DFT results

| compound | symmetry | functional | formation energy [eV atom⁻¹] | measured |
|---|---|---|---|---|
| Tm$_{3}$AuC | Pm$\bar{3}$m | r²SCAN | -0.60 | - |
| LaOsPtP2 | P4/nmm | r²SCAN | -1.01 | - |
| Li$_{2}$TiO$_{3}$ | Cmcm | GGA-PBE | -2.62 | Li2TiO3 (C2/c): formation enthalpy = -1670 kJ/mol (298 K, Kubaschewski's thermochemical tables) |
| K$_{2}$LaClF$_{4}$ | P4/mmm | r²SCAN | -3.55 | - |
| Rb$_{3}$Pd$_{2}$H$_{3}$ | I4/mmm | r²SCAN | -0.25 | - |
| ReNiIr | P2$_{1}$/m | r²SCAN | -0.16 | - |
| H$_{5}$P$_{3}$O$_{10}$ | P1 | r2SCAN+rVV10 | -1.78 | - |
| A-site-ordered perovskite YCu$_{3}$Co$_{4}$O$_{12}$ | - | r²SCAN | -1.43 | - |